Calculated properties

When C10H5F5Fe (P21/m) is measured, a = 6.632, b = 10.479, c = 7.011 Å (single crystal, 100 K, single-crystal X-ray diffraction, on the paper's own axes). HSE06+D3 gives C10H5F5Fe (space group #11) (external pressure of 3 GPa) a unit-cell edge length a of 6.435 Å, a cell parameter along the b axis of 9.621 Å, a ρ of 2.335 g/cc, a nearest-neighbor distance averaged over all atoms of 1.240 Å, a smallest first-neighbour distance of hydrogen of 1.075 Å and a longest H bond length in the first coordination shell of 1.076 Å.
r2SCAN gives In2OY4 (space group #11) (under biaxial strain of -2% in the (001) plane) a unit-cell edge length a of 6.235 Å, a cell parameter along the b axis of 6.720 Å, a c lattice constant of 9.093 Å, a ρ of 5.531 g/cc, a nearest-neighbor distance averaged over all atoms of 2.466 Å and a smallest first-neighbour distance of yttrium of 2.197 Å.
When KSmO2 (R-3m) is measured, a = 3.55, c = 18.55 Å (α-NaFeO2 type, X-ray powder diffraction) and the density is 5.43 g/cm³ (α-NaFeO2 type, powder, directly measured, not X-ray density). PBEsol predicts that KSmO2 (space group R-3m) has a unit-cell edge length a of 3.532 Å, a c lattice constant of 18.40 Å, a ρ of 5.549 g/cc, a nearest-neighbor distance averaged over all atoms of 2.456 Å, a smallest first-neighbour distance of potassium of 2.795 Å and a longest K bond length in the first coordination shell of 2.795 Å.
PBE gives La6Cr6P17 (space group Fmm2) a unit-cell edge length a of 14.69 Å, a cell parameter along the b axis of 14.70 Å and a c lattice constant of 10.64 Å.
HSE06 predicts that Be2Cd3SSe4 (space group #119) (under biaxial strain of +3% in the (001) plane) has a unit-cell edge length a of 4.056 Å, a c lattice constant of 28.68 Å, a ρ of 4.949 g/cc, a nearest-neighbor distance averaged over all atoms of 2.459 Å, a smallest first-neighbour distance of selenium of 2.319 Å and a longest Se bond length in the first coordination shell of 2.628 Å.
Measurements on Ba3O9SrTa2 (P63/m) at ambient pressure find a = 6.078, c = 15.336 Å (diffraction). HSE06 predicts that 6H hexagonal perovskite Ba3O9SrTa2 (external pressure of 3 GPa) has a unit-cell edge length a of 6.033 Å, a c lattice constant of 15.28 Å, a ρ of 6.933 g/cc, a nearest-neighbor distance averaged over all atoms of 2.125 Å, a smallest first-neighbour distance of oxygen of 1.886 Å and a longest O bond length in the first coordination shell of 2.124 Å.
r2SCAN gives TiSiO4 (space group I41/a) a unit-cell edge length a of 4.569 Å, a c lattice constant of 10.20 Å, a ρ of 4.365 g/cc, a nearest-neighbor distance averaged over all atoms of 1.709 Å, a smallest first-neighbour distance of silicon of 1.653 Å and a longest Si bond length in the first coordination shell of 1.653 Å.
r²SCAN+rVV10 gives Bi4SiTe7 (space group #164) (under biaxial strain of +1.5% in the (0001) plane) a unit-cell edge length a of 4.406 Å, a c lattice constant of 24.05 Å, a ρ of 7.218 g/cc, a nearest-neighbor distance averaged over all atoms of 3.063 Å, a smallest first-neighbour distance of bismuth of 3.068 Å and a longest Bi bond length in the first coordination shell of 3.282 Å.
r²SCAN+D3(BJ) predicts that Ga2Mg2S2Se3 (space group #164) has a unit-cell edge length a of 3.811 Å, a c lattice constant of 15.63 Å, a ρ of 4.132 g/cc and a nearest-neighbor distance averaged over all atoms of 2.385 Å.
PBEsol predicts that Co2Cu3Pd2 (space group #44) has a unit-cell edge length a of 2.615 Å, a cell parameter along the b axis of 3.589 Å, a c lattice constant of 18.11 Å, a ρ of 10.19 g/cc, a nearest-neighbor distance averaged over all atoms of 2.529 Å and a smallest first-neighbour distance of palladium of 2.548 Å.
r2SCAN gives Ge4NiPd5 (space group #6) (uniaxial strain ∥ [100]: -0.75%) a unit-cell edge length a of 6.510 Å, a cell parameter along the b axis of 3.263 Å, a c lattice constant of 7.329 Å, a ρ of 9.401 g/cc, a nearest-neighbor distance averaged over all atoms of 2.443 Å and a smallest first-neighbour distance of palladium of 2.451 Å.
r2SCAN predicts that MgO6TaV2 (space group #146) has a unit-cell edge length a of 5.128 Å, a c lattice constant of 14.13 Å, a ρ of 6.242 g/cc and a nearest-neighbor distance averaged over all atoms of 1.996 Å.
r2SCAN gives O8Sb2Sr3 (space group #166) (under biaxial strain of +1% in the (0001) plane) a unit-cell edge length a of 5.993 Å, a c lattice constant of 20.15 Å, a ρ of 5.043 g/cc, a nearest-neighbor distance averaged over all atoms of 2.009 Å, a smallest first-neighbour distance of antimony of 1.865 Å and a longest Sb bond length in the first coordination shell of 1.886 Å.
r2SCAN predicts that Sr2Ga2Bi (space group Cmmm) (+2% biaxial strain in the (001) plane) has a unit-cell edge length a of 4.397 Å, a cell parameter along the b axis of 15.21 Å, a c lattice constant of 4.504 Å, a ρ of 5.772 g/cc, a nearest-neighbor distance averaged over all atoms of 3.008 Å and a smallest first-neighbour distance of bismuth of 3.198 Å.
r2SCAN predicts that O2Y (space group #12) has a unit-cell edge length a of 6.721 Å, a cell parameter along the b axis of 3.745 Å, a c lattice constant of 6.186 Å, a ρ of 5.193 g/cc, a nearest-neighbor distance averaged over all atoms of 1.992 Å and a β angle of the conventional unit cell of 96.66 deg.
HSE06 gives Rb2SnTe4Zn (space group #121) a unit-cell edge length a of 8.953 Å, a c lattice constant of 7.258 Å, a ρ of 4.940 g/cc, a nearest-neighbor distance averaged over all atoms of 2.958 Å, a smallest first-neighbour distance of tin of 2.764 Å and a longest Sn bond length in the first coordination shell of 2.764 Å.